Simulation summary

When orthorhombic OSiTi3 (space group #63) is calculated with r2SCAN+rVV10, the E_f is -1.63 eV/atom.
When trigonal IScSi (space group #164) is calculated with r2SCAN+rVV10, the E_f is -0.98 eV/atom.
When tetragonal Cu4P3Sr (space group #123) is calculated with r2SCAN+rVV10, the E_f is -0.47 eV/atom.
We ran r2SCAN+rVV10 on hexagonal RhS6Ta3 (space group #182) and found that its E_f is -1.17 eV/atom.
We ran r2SCAN+rVV10 on orthorhombic FeSb2 (space group #58) and found that its E_f is 0.06 eV/atom. Measurements on it find a formation enthalpy of -0.0522 eV/atom (298 K).
We ran r2SCAN+rVV10 on orthorhombic CdCsSe3Y (space group #63) and found that its E_f is -1.61 eV/atom.
We ran r²SCAN on rhombohedral Al3GePd4 (space group #146) and found that its E_f is -0.78 eV/atom.
We ran r2SCAN+rVV10 on cubic PtSbTe (space group #198) and found that its E_f is -0.43 eV/atom.
We ran r²SCAN on tetragonal NbRu2Sm (space group #123) and found that its E_f is -0.29 eV/atom.
When trigonal Ag16Ca7SnTe16 (space group #164) is calculated with HSEsol, the E_f is -0.75 eV/atom.
We ran r²SCAN on triclinic InLa7Nb24O72 (space group #1) (non-spin-polarized) and found that its E_f is -3.05 eV/atom.
When moganite (O2Si) is calculated with r²SCAN, the E_f is -3.01 eV/atom. In the lab, O2Si (α-quartz, P3121) shows a formation enthalpy of -217.5 kcal/mol (rotating-bomb calorimetry).
We ran LDA on tetragonal N5Ta4 (space group #87) and found that its E_f is -1.48 eV/atom.
We ran r²SCAN on hexagonal AsCa3P2 (space group #189) and found that its E_f is -1.27 eV/atom.
We ran PBEsol on monoclinic Ba15Hf16O48Pb (space group #8) and found that its E_f is -3.37 eV/atom.
We ran r²SCAN on orthorhombic CeMg3Pt2 (space group #26) and found that its E_f is -0.81 eV/atom.
When orthorhombic O15Pb5Ti3Zr2 (space group #25) is calculated with HSE06, the E_f is -2.43 eV/atom.
We ran r²SCAN on tetragonal LiN2NiSr2 (space group #136) and found that its E_f is -0.63 eV/atom.
We ran r2SCANh on rhombohedral Cd2HgO3 (space group #166) and found that its E_f is -0.96 eV/atom.
When monoclinic Al2BaO4 (space group #4) (non-spin-polarized) is calculated with r²SCAN, the E_f is -3.33 eV/atom. When Al2BaO4 (P63) is measured, the formation enthalpy is -2324 kJ/mol (298 K, Kubaschewski's thermochemical tables).
When ZrTiS6 (space group Pm) is calculated with HSE06+D3, the E_f is -1.28 eV/atom.
When cubic MoZn7 (space group #225) is calculated with revTPSS, the E_f is -0.02 eV/atom.
When Ti2Pt3 (space group Cmcm) is calculated with r²SCAN, the E_f is -1.00 eV/atom.
When triclinic IrO48Si15Zn16 (space group #1) is calculated with r²SCAN, the E_f is -2.34 eV/atom.